First-principles data

r2SCAN meta-GGA gives the (112̄0) facet of Ca₃WO₆ (space group R3̄, No. 148) (outermost layer half a plane of O, subsurface Ca, CaO₂, 2 O, 2 W, 2 O, CaO₂, Ca, 2 O and 2 Ca, from the bulk band edges) an IP of 5.91 eV. HSE06 hybrid DFT predicts that the (001) facet of C₆H₄Cl₂CuN₂S (space group P2₁/m, No. 11) (outermost layer 2 H, subsurface half a plane of C and C₂H₂, from the bulk band edges) has an IP of 5.68 eV. HSE06 hybrid DFT predicts that the (010) facet of β-TeO₂ (space group Pbca, No. 61) (outermost layer O, subsurface Te, O and O, from the bulk band edges) has an IP of 7.46 eV. r2SCAN meta-GGA predicts that the (010) facet of krieselite (Al₂GeO₄F₂) (outermost layer F, subsurface AlO, from the bulk band edges) has an IP of 9.97 eV. r2SCAN meta-GGA gives the (001) facet of La(H₂PO₂)₃ (space group P1̄, No. 2) (outermost layer H₂P, subsurface O, from the bulk band edges) an IP of 6.90 eV. HSE06 hybrid DFT predicts that the (100) surface of Cd2BeO3 (space group Cmc21) (ending in BeO over O, from the bulk band edges) has an IP of 7.52 eV. HSE06 hybrid DFT predicts that the (0001) surface of CaFe2O(BO3)2 (space group R32) (ending in half a plane of Ca over O3B, from the bulk band edges) has an IP of 5.70 eV. r2SCAN meta-GGA predicts that the (011) facet of CuAlTeSe (space group I2₁2₁2₁, No. 24) (outermost layer Cu, subsurface Se, from the bulk band edges) has an IP of 5.10 eV. r2SCAN meta-GGA gives the (101) facet of tetragonal LaOF (space group P4/nmm, No. 129) (outermost layer OF, subsurface La, from the bulk band edges) an IP of 5.97 eV. HSE06 hybrid DFT predicts that the (110) facet of ordered Mg₀.₅Cd₀.₅GeAs₂ (space group I4̄, No. 82) (outermost layer As, subsurface CdGe, from the bulk band edges) has an IP of 5.37 eV. r2SCAN+rVV10 gives the (0001) facet of Ta₂W₂O₁₁ (space group R3̄m, No. 166) (outermost layer O, subsurface W, from the bulk band edges) an IP of 9.32 eV. r2SCAN+rVV10 gives the (102) facet of AgAlTe₂ (space group I4̄2d, No. 122) (outermost layer Te, subsurface Ag₂Al₂Te₂, from the bulk band edges) an IP of 5.40 eV. HSE06 hybrid DFT gives the (010) facet of orthorhombic ZnSiN₂ (space group Pna2₁, No. 33) (outermost layer N, subsurface ZnSi, from the bulk band edges) an IP of 7.13 eV. r2SCAN meta-GGA predicts that the (10-14) surface of RbYO2 (space group R-3m) (ending in O over RbY, from the bulk band edges) has an IP of 3.99 eV. HSE06 hybrid DFT gives the (101̄1) facet of Cu₃TaTe₃Se (space group R3m, No. 160) (outermost layer half a plane of Cu, subsurface 2 Te, from the bulk band edges) an IP of 4.56 eV. HSE06 hybrid DFT predicts that the (001) facet of tetragonal double perovskite Sr₂CdWO₆ (outermost layer half a plane of Sr, subsurface O, from the bulk band edges) has an IP of 5.21 eV. r2SCAN+U gives the (101) facet of double perovskite Sr₂NiMoO₆ (space group I4/m, No. 87) (outermost layer half a plane of Ni, subsurface O, from the bulk band edges) an IP of 4.98 eV. HSE06 hybrid DFT predicts that the (101̄0) facet of La₃CoAlS₇ (space group P6₃, No. 173) (outermost layer S, subsurface LaS, from the bulk band edges) has an IP of 6.12 eV. HSE06 hybrid DFT predicts that the (010) facet of perovskite SrHfS₃ (outermost layer SrS, subsurface S, from the bulk band edges) has an IP of 4.79 eV. HSE06 hybrid DFT gives the (111) surface of Mg3N2 (space group Ia-3) (ending in 3 Mg over 3 Mg and 6 Mg, from the bulk band edges) an IP of 4.08 eV. r2SCAN meta-GGA predicts that the (20-1) surface of Sr8PtSi2O14 (space group C2) (ending in O over SiO, from the bulk band edges) has an IP of 5.01 eV. r2SCAN meta-GGA gives the (001) facet of orthorhombic Ta₃N₅ (outermost layer half a plane of TaN, subsurface N, from the bulk band edges) an IP of 5.46 eV. In experiments on Ta3N5 (orthorhombic, Cmcm), the ionisation energy is 6.2 eV (nanostructure, UPS). HSE06 hybrid DFT predicts that the (110) facet of AgCd₂AlTe₄ (space group I4̄2m, No. 121) (outermost layer AgAlTe₂, subsurface Te, from the bulk band edges) has an IP of 5.70 eV. r2SCAN meta-GGA predicts that the (001) facet of BaHfN₂ (space group P4/nmm, No. 129) (outermost layer Ba, subsurface N, from the bulk band edges) has an IP of 2.03 eV. HSE06 hybrid DFT gives the (100) facet of Cu₄SiP₈ (space group I4₁/a, No. 88) (outermost layer P, subsurface Cu, from the bulk band edges) an IP of 5.33 eV. HSE06 hybrid DFT gives the (010) facet of GdP₅ (space group P2₁/m, No. 11) (outermost layer GdP, subsurface P, from the bulk band edges) an IP of 4.59 eV. r2SCAN meta-GGA predicts that the (110) facet of CaInAlS₄ (space group Cmcm, No. 63) (outermost layer InAl, subsurface S, from the bulk band edges) has an IP of 6.44 eV. HSE06 hybrid DFT predicts that the (110) facet of Na₃SbO₃ (space group I4̄3m, No. 217) (outermost layer Na, subsurface O and Sb, from the bulk band edges) has an IP of 4.85 eV. HSE06 hybrid DFT gives the (110) facet of ordered AgIn₀.₅Ga₀.₅TeSe (space group C2, No. 5) (outermost layer Se, subsurface In, from the bulk band edges) an IP of 5.80 eV. r2SCAN+rVV10 predicts that the (010) surface of C5H5CoN5O3 (space group P-1) (ending in N over H, from the bulk band edges) has an IP of 5.94 eV. HSE06 hybrid DFT predicts that the (112) facet of Zr₂Ni₂GaBi (space group I4̄2d, No. 122) (outermost layer GaBi, subsurface 2 Ni, from the bulk band edges) has an IP of 5.08 eV. HSE06 hybrid DFT gives the (111) surface of Dy2O3 (space group Ia-3) (ending in 3 O over 3 O and 3 O, from the bulk band edges) (remark: 4f levels left out) an IP of 6.91 eV.